{"compound": "rammelsbergite (NiAs2)", "space_group": "Pnnm", "system": "Co substituting for Ni, 1 in 8", "method": "r²SCAN", "b lattice parameter [Å]": 5.772, "average nearest-neighbor distance at the 6-coordinate dopant site [Å]": 2.339, "atomic volume change ΔΩ/Ω0 [%]": -0.564}
{"compound": "GeSi5", "space_group": "C2/m", "system": "Ga incorporated on the Ge sublattice, 1 out of 6", "method": "GGA-PBEsol", "remark": "doubtful", "b lattice parameter [Å]": 11.54, "average nearest-neighbor distance at the 4-coordinate dopant site [Å]": 2.411}
{"compound": "beta-AuSe", "space_group": "C2/m", "system": "Sb incorporated on the Se sublattice, 1 out of 18", "method": "PBE+D3(BJ)", "b lattice parameter [Å]": 3.780, "average nearest-neighbor distance at the 3-coordinate dopant site [Å]": 2.682}
{"compound": "Sn2Ge4Se3Te3", "space_group": "Cm", "method": "GGA-PBEsol", "b lattice parameter [Å]": 12.50, "β (conventional cell) [°]": 108.9}
{"compound": "Ti3NiSi4", "space_group": "Pm", "method": "r²SCAN", "remark": "doubtful", "b lattice parameter [Å]": 3.777, "cell parameter along the c axis [Å]": 6.171}
{"compound": "BaHfGe2Cl", "space_group": "Cc", "system": "Sn incorporated on the Ge sublattice (4-fold site), with 25% tin", "method": "GGA-PBEsol", "b lattice parameter [Å]": 5.437, "cell parameter along the c axis [Å]": 6.185, "average nearest-neighbor distance at the 4-coordinate dopant site [Å]": 2.839, "atomic volume change ΔΩ/Ω0 [%]": 3.491}
{"compound": "Se2S", "space_group": "C2", "method": "PBE+D3(BJ)", "remark": "doubtful", "b lattice parameter [Å]": 4.196}
{"compound": "orthorhombic TlI", "system": "Te incorporated on the I sublattice, 1 out of 12", "method": "r2SCAN+rVV10", "b lattice parameter [Å]": 12.89}
{"compound": "InS", "space_group": "Pnnm", "method": "GGA-PBE", "b lattice parameter [Å]": 10.69, "cell parameter along the c axis [Å]": 3.990, "measured": "a = 4.451, b = 10.65, c = 3.946 Å (orthorhombic, single crystal, 275 K, single-crystal X-ray diffraction, on the paper's own axes)"}
{"compound": "BeCl2", "space_group": "C2/c", "system": "Br incorporated on the Cl sublattice, 1 out of 20", "method": "r2SCAN+D3(BJ)", "remark": "doubtful", "b lattice parameter [Å]": 9.756, "cell parameter along the c axis [Å]": 5.184}
{"compound": "NaBiCl4", "system": "2D form", "method": "GGA-PBEsol", "remark": "doubtful", "b lattice parameter [Å]": 7.195}
{"compound": "ordered ZrGe0.5Si1.5", "space_group": "C2", "method": "GGA-PBEsol", "remark": "doubtful", "b lattice parameter [Å]": 8.673}
{"compound": "MgCd2Zn3O6", "space_group": "C2", "system": "Sb incorporated on the Cd sublattice, with 25% antimony", "method": "GGA-PBE", "b lattice parameter [Å]": 4.843, "cell parameter along the c axis [Å]": 6.708, "average nearest-neighbor distance at the 4-coordinate dopant site [Å]": 2.164, "atomic volume change ΔΩ/Ω0 [%]": 1.767}
{"compound": "CdMg2ZnTe4", "space_group": "Cm", "system": "In incorporated on the Mg sublattice (site 2 of 2), with 25% indium", "method": "r²SCAN", "b lattice parameter [Å]": 4.536, "cell parameter along the c axis [Å]": 8.018, "average nearest-neighbor distance at the 4-coordinate dopant site [Å]": 2.953, "atomic volume change ΔΩ/Ω0 [%]": 2.409}
{"compound": "Au2Pb", "space_group": "C2/m", "system": "Cu incorporated on the Au sublattice (6-fold site), +2.4% biaxial strain in the (110) plane, 1/24 doping", "method": "GGA-PBEsol", "b lattice parameter [Å]": 5.759}
{"compound": "Li2Mg", "space_group": "Cmcm", "method": "r²SCAN", "b lattice parameter [Å]": 10.24, "cell parameter along the c axis [Å]": 4.941}